First-principles data

When FeRh₂Se₄ [No. 2] is calculated with DFT-PBEsol, the lattice constant a is 3.638 Å, the lattice constant b is 6.222 Å, the lattice constant c is 6.339 Å, the density is 8.058 g/cm³ and the mean distance to the nearest neighbour is 2.428 Å. When CH₂N₄ [No. 1] is calculated with r2SCAN+D3(BJ), the lattice constant a is 3.519 Å, the lattice constant b is 4.656 Å, the lattice constant c is 4.880 Å, the density is 1.663 g/cm³ and the mean distance to the nearest neighbour is 1.168 Å. Experimentally, CH2N4 (P1) has a = 3.725, b = 4.773, c = 4.936 Å (293 K, X-ray diffraction, on the paper's own axes). When B2 HfRu [No. 221] (-1.5% [111] uniaxial strain) is calculated with DFT-r2SCAN, the lattice constant a is 3.219 Å, the density is 13.92 g/cm³, the mean distance to the nearest neighbour is 2.751 Å, the shortest distance from Hf to its first shell of neighbours is 2.751 Å, the longest distance from Hf to its first shell of neighbours is 2.800 Å and the mean transverse strain is 0.482 %. In the lab, unstrained HfRu (Pm-3m) shows a = 3.225 Å (diffraction). We ran DFT-r2SCAN on URuB4 [Cmmm] (+3% uniaxial strain along [001]) and found that its lattice constant a is 7.252 Å, its lattice constant b is 9.292 Å, its lattice constant c is 3.622 Å, its density is 10.40 g/cm³, its mean distance to the nearest neighbour is 1.976 Å and its shortest distance from U to its first shell of neighbours is 2.646 Å.